Compound; Symmetry; Case; measured; Method; Remark; Result
rhombohedral TiAl3O6; R3; -; -; r²SCAN+D3(BJ); -; largest atomic spin magnetic moment 0.695 μ_B
tetragonal FeNiO2; P4/mmm; -; -; GGA-PBE; -; "largest atomic spin magnetic moment 3.751 μ_B; alloy formation enthalpy from the Fm-3m parent compounds FeO and NiO 2.721 meV per atom"
orthorhombic CuInF4; Cmmm; -; -; BLYP; -; largest atomic spin magnetic moment 0.153 μ_B
rhombohedral YAlO3; R-3c; N_O, 8.33% N doping; -; r2SCAN meta-GGA; doubtful; largest atomic spin magnetic moment 0.526 μ_B
tetragonal Li6VBr8; I4/mmm; -; -; DFT-LDA; -; largest atomic spin magnetic moment 2.457 μ_B
monoclinic Cd4MnS5; Cm; -; -; r²SCAN+rVV10; -; largest atomic spin magnetic moment 4.410 μ_B
monoclinic CrPS4; C2/m; -; ordered moment 2.8 μB (for Cr, give or take 0.1, at 3 K, by neutron diffraction, on a powder); rVV10; -; largest atomic spin magnetic moment 2.593 μ_B
β-Mn2V2O7; C2/m; (110) surface, 15.3 Å film; -; GGA-PBE; -; largest atomic spin magnetic moment 3.893 μ_B
MgHgI4; P21/m; neutral I-on-Hg antisite, 24-atom cell; -; PBE+D3; -; largest atomic spin magnetic moment 0.296 μ_B
monoclinic CoNiBr4; C2/m; -; -; GGA-PBEsol; -; largest atomic spin magnetic moment 2.383 μ_B
rhombohedral Cr2FeCoO6; R3; -; -; HSE06 hybrid DFT; -; largest atomic spin magnetic moment 4.022 μ_B
orthorhombic IrCo2Ag; Pmmm; (110) surface, 6.4 Å slab; -; GGA-PBEsol; -; largest atomic spin magnetic moment 1.921 μ_B
monoclinic GeHf3O8; C2; neutral V_Hf (site 1 of 2), 24 atoms per supercell; -; GGA-PBE; -; largest atomic spin magnetic moment 0.370 μ_B
orthorhombic LiFeVO4; Cmcm; -; -; DFT-LDA; -; largest atomic spin magnetic moment 3.485 μ_B
brucite-type H2FeO2; -; -; ordered moment 3.5 μB (for Fe, 10 K, neutron powder diffraction); LDA+U; -; largest atomic spin magnetic moment 3.610 μ_B
cubic CdCuAl4O8; F-43m; -; -; PBE+U; -; "largest atomic spin magnetic moment 0.516 μ_B; alloy formation enthalpy from the Fd-3m parent compounds CuAl2O4 and CdAl2O4 16.60 meV per atom"
hexagonal CsTiBr3; P6_3/mmc; -; -; GGA-PBE; -; largest atomic spin magnetic moment 1.126 μ_B
NiAs2O4; P42/mbc; -; -; PBE+U; -; largest atomic spin magnetic moment 1.739 μ_B
rhombohedral AgCrS2; R3m; (11-20) surface, 3.5 Å slab; -; vdW-DF-cx; -; largest atomic spin magnetic moment 3.001 μ_B
trigonal Ga3Al3P2As4; P3m1; Ti_Ga (site 3 of 3), 1 of 9 replaced; -; GGA-PBEsol; -; largest atomic spin magnetic moment 0.691 μ_B
orthorhombic MgCoGeO4; Imma; -; -; r2SCAN meta-GGA; -; largest atomic spin magnetic moment 2.427 μ_B
trigonal Sn3Ge4Si5; P3m1; neutral V_Si (site 4 of 5), 36 atoms per supercell; -; GGA-PBEsol; -; largest atomic spin magnetic moment 0.011 μ_B
monoclinic ordered In0.2Al0.8Sb; Cm; neutral V_Al (site 1 of 4), 30 atoms per supercell; -; revTPSS; -; largest atomic spin magnetic moment 0.097 μ_B
WRe2S6; -; 2D sheet; -; DFT-LDA; doubtful: the smearing may have much effect on the result; largest atomic spin magnetic moment 0.001 μ_B
rhombohedral NaCrSe2; R-3m; (11-20) surface, 7.4 Å slab; -; HSE06 hybrid DFT; -; largest atomic spin magnetic moment 3.279 μ_B
orthorhombic Li2CuO2; Immm; -; ordered moment 0.963 μB (orthorhombic Immm, single crystal, for Cu, 2 K, single-crystal neutron diffraction); WC; doubtful; largest atomic spin magnetic moment 0.000 μ_B
hexagonal Tl2VCS; P-6m2; -; -; HSEsol; -; largest atomic spin magnetic moment 1.163 μ_B
ordered CrI1.5Br1.5; -; 2D sheet; -; HSE06 hybrid DFT; -; largest atomic spin magnetic moment 3.144 μ_B
monoclinic GeSi2N4; Pm; neutral V_Ge (site 1 of 2), 28 atoms per supercell; -; GGA-PBEsol; doubtful; largest atomic spin magnetic moment 0.620 μ_B
orthorhombic ordered SnS1.5Se0.5; Imm2; N_S (site 3 of 3), 1 of 12 replaced; -; r2SCAN meta-GGA; doubtful; largest atomic spin magnetic moment 0.603 μ_B
rhombohedral MnSe; R-3m; -; -; PBE+U; -; largest atomic spin magnetic moment 4.500 μ_B
behierite (BTaO4); -; W_Ta, 1 of 6 replaced; -; GGA-PBEsol; doubtful; largest atomic spin magnetic moment 0.690 μ_B